Computed values

AlCr5 in P4/mmm by r2SCAN (remark: doubtful) -> V/N 13.2 Å³ per atom
Fe3InSn2 in Cmmm by PET-OMat-S (machine-learned potential) (remark: not the ground state) -> V/N 18.1 Å³ per atom
CdGa2SrZn in C2 by r2SCAN -> V/N 21.8 Å³ per atom
CsInP2Zn in C2/m by r2SCAN -> V/N 28.5 Å³ per atom
Al2Co3Cu in P4mm by PBEsol -> V/N 11.4 Å³ per atom
AgAl6Cu2Ni in P3m1 by PBEsol -> V/N 14.9 Å³ per atom
Li2YLuS4 in I-4m2 by PBEsol -> V/N 19.3 Å³ per atom
AlIn3N3P in Cm by PET-OMat-S (machine-learned potential) -> V/N 16.7 Å³ per atom
Sr6Sb3O2 in I4/mmm by PBEsol -> V/N 29.2 Å³ per atom
Ti8Mn2Co3Rh3 in I4/mmm by PET-OMat-S (machine-learned potential) -> V/N 13.9 Å³ per atom
Nb3S12V in P1 by rev-vdW-DF2 -> V/N 18.6 Å³ per atom
Ca3CuRh in Pmmn by r2SCAN+SOC -> V/N 25.4 Å³ per atom
C3HfNbTi in I4mm by r2SCAN -> V/N 11.3 Å³ per atom
Ca5O6Sr in C2/m by r2SCAN -> V/N 14.5 Å³ per atom
MoPt8 in I4/mmm by r2SCAN -> V/N 15.3 Å³ per atom
Ca2O3Sc in Immm by PBEsol -> V/N 12.4 Å³ per atom
Rb2Au2SeTe in Amm2 by PBEsol -> V/N 34.8 Å³ per atom
CGe4SiSn4 in P1 by PBEsol -> V/N 23.7 Å³ per atom
Ge2MoSi2V in Aem2 by PET-OMat-S (machine-learned potential) -> V/N 14.2 Å³ per atom
CGe5Si4 in R3m by PBEsol -> V/N 19.3 Å³ per atom
Ag4AlAu3Cu in Cm by PET-OMat-S (machine-learned potential) -> V/N 16.9 Å³ per atom
chalcopyrite zinc tin antimonide by MACE-MPA-0 (machine-learned potential) -> V/N 32.2 Å³ per atom
CuNi8 in I4/mmm by r2SCAN -> V/N 10.6 Å³ per atom
platinum(III) bromide in C2/c by PBEsol -> V/N 26.6 Å³ per atom [experimental value: PtBr3 (R-3): volume = 27.06 Å³/atom (diffraction)]